Computed values

The (111) surface of Nb2MoB2 in P4/mbm was studied in r2SCAN, where its E_surf equals 3.45 J/m^2. The (111) surface of Pt2PdSi in Cmcm was studied in r2SCAN, where its E_surf equals 1.62 J/m^2. Within HSE06 with spin-orbit coupling where it matters, averaged at 300 K, over all directions, BeTe in F-43m is found to have an average hole effective mass (HSE06) of 0.39 m_e. Within HSE06, alpha-Al4SiC4 is found to have a theoretical E_g (direct) of 2.65 eV. When it is measured, the smallest direct gap is 3.2 eV (hexagonal wurtzite-type Al4SiC4, phase modulated spectroscopic ellipsometry).